Simulation summary

According to r2SCAN, BaCaW₂O₈ (barium calcium tungsten oxide) (I4̄m2) (constrained to the BaSrW₂O₈ lattice) has a wavenumber of the lowest-lying optical phonon at the Brillouin zone centre (negative if imaginary) of -50.86 cm^-1. At the PBEsol level, Y₂GaN₃ (yttrium gallium nitride) (Immm) shows a maximum phonon frequency at Γ (simulation cell) of 601.5 cm^-1. According to r2SCAN, LaSi₂TaO₈ (I4̄m2) has a computed minimum direct band gap of 3.556 eV. According to SG4, VIrCo (P63/mmc) has a cell volume per atom of 12 Å^3/atom. According to PET-OMAD-S (machine-learned potential), the Ta-Nb-W-V compound TaNb₂W₂V (Cmmm) has a cell volume per atom of 16 Å^3/atom. At the HSEsol level, Cd₂HgSe₃ (cadmium mercury selenide) (Cc) (-0.75% (001) biaxial strain) shows a computed energy gap of 0.9 eV. According to OFR2, HgTl2Cl2 (I4/mmm) has a harmonic mean of the directional hole effective masses of 1.975 m0. According to r2SCANh, scheelite-type ScVO₄ (I4₁/a) (+0.75% (001) biaxial strain) has a cell volume per atom of 10 Å^3/atom. As measured, unstrained ScVO4 (I41/amd) has a volume of 11.72 Å³/atom (diffraction).